DFT results

LaNiLi (space group #189), uniaxial strain ε = -1.2% along [0001] / PBE+SOC / electronic DOS in a window of about ±0.2 eV centered on the Fermi energy: 0.625 states/eV per atom
NbRu2Co (space group #123) / DFT-r2SCAN / electronic DOS in a window of about ±0.2 eV centered on the Fermi energy: 1.053 states/eV per atom / mean carrier speed at the Fermi energy: 3.955 10⁵ m/s / modulus of rigidity (Hill average): 128.0 GPa / modulus of elasticity (Hill average): 332.1 GPa / c11: 383.4 GPa / c12: 205.5 GPa
MoRu (space group #187) / DFT-r2SCAN / electronic DOS in a window of about ±0.2 eV centered on the Fermi energy: 0.833 states/eV per atom / mean carrier speed at the Fermi energy: 5.360 10⁵ m/s
Ti4CN3 (space group #65), (001) biaxial strain, ε = +1% / LDA (VWN) / electronic DOS in a window of about ±0.2 eV centered on the Fermi energy: 0.371 states/eV per atom
SrSc2PbO6 (space group #123), at 9 GPa / DFT-PBE / electronic DOS in a window of about ±0.2 eV centered on the Fermi energy: 0.976 states/eV per atom
NbN (space group #186) / DFT-PBE / electronic DOS in a window of about ±0.2 eV centered on the Fermi energy: 0.291 states/eV per atom / mean carrier speed at the Fermi energy: 3.116 10⁵ m/s
WCoGe (space group #189), -3% biaxial strain in (10-10), no Poisson relaxation / DFT-PBEsol / electronic DOS in a window of about ±0.2 eV centered on the Fermi energy: 1.206 states/eV per atom / largest atomic spin magnetic moment: 0.000 Bohr magnetons / average in-plane normal stress (+ tensile, − compressive): -19.34 GPa
Nd2NiO4 (space group #139), +2% biaxial strain in (110), no Poisson relaxation / DFT-PBEsol / electronic DOS in a window of about ±0.2 eV centered on the Fermi energy: 1.897 states/eV per atom / DOS spin polarization near E_F: 89.17 % / largest atomic spin magnetic moment: 2.692 Bohr magnetons / E_strain: 11.25 meV per atom / average in-plane normal stress (+ tensile, − compressive): 6.845 GPa; vs lab value: Nd2NiO4 (P42/ncm): ordered moment = 3.2 μB (for Nd, at 1.5 K, by neutron diffraction, on a polycrystal)
rock-salt HfN (space group Fm-3m), -3% biaxial strain in the (001) plane / DFT-PBE / electronic DOS in a window of about ±0.2 eV centered on the Fermi energy: 0.296 states/eV per atom / mean carrier speed at the Fermi energy: 10.85 10⁵ m/s / E_strain: 50.38 meV per atom / average in-plane normal stress (+ tensile, − compressive): -24.20 GPa
CaCrMoO6 (space group #149), lattice fixed to that of CaTiMoO6 / DFT-PBEsol / electronic DOS in a window of about ±0.2 eV centered on the Fermi energy: 0.552 states/eV per atom / DOS spin polarization near E_F: 100 % / largest atomic spin magnetic moment: 1.888 Bohr magnetons
In (space group #225) / DFT-PBEsol / electronic DOS in a window of about ±0.2 eV centered on the Fermi energy: 0.461 states/eV per atom / mean carrier speed at the Fermi energy: 14.33 10⁵ m/s / modulus of rigidity (Hill average): 4.19 GPa / modulus of elasticity (Hill average): 12.18 GPa / structural energy difference ΔE relative to the bcc phase: -11.28 meV per atom / Poisson's ratio from the Hill-averaged bulk and shear moduli: 0.455; vs lab value: In (body-centered tetragonal, I4/mmm): Poisson's ratio = 0.441 (293 K); In (face-centred tetragonal, I4/mmm): shear modulus = 3.73 GPa; In (tetragonal, I4/mmm): Young's modulus = 10.5 GPa
PdFe2 (space group #164) / DFT-r2SCAN / electronic DOS in a window of about ±0.2 eV centered on the Fermi energy: 0.893 states/eV per atom / mean carrier speed at the Fermi energy: 3.090 10⁵ m/s / DOS spin polarization near E_F: -69.78 % / largest atomic spin magnetic moment: 3.135 Bohr magnetons
TiSSe (space group #156) / optB88-vdW / electronic DOS in a window of about ±0.2 eV centered on the Fermi energy: 0.213 states/eV per atom / mean carrier speed at the Fermi energy: 3.305 10⁵ m/s
CdSnSeTe (space group #160) / DFT-PBEsol / electronic DOS in a window of about ±0.2 eV centered on the Fermi energy: 0.186 states/eV per atom / mean carrier speed at the Fermi energy: 5.265 10⁵ m/s
VNbS2Se2 (space group P3m1), on the lattice of MoNbS2Se2 / DFT-PBE / electronic DOS in a window of about ±0.2 eV centered on the Fermi energy: 0.605 states/eV per atom / DOS spin polarization near E_F: -15.83 % / largest atomic spin magnetic moment: 0.905 Bohr magnetons
Ru5Ni (space group P-6m2), on the lattice of Ru5Pt / DFT-PBEsol / electronic DOS in a window of about ±0.2 eV centered on the Fermi energy: 1.050 states/eV per atom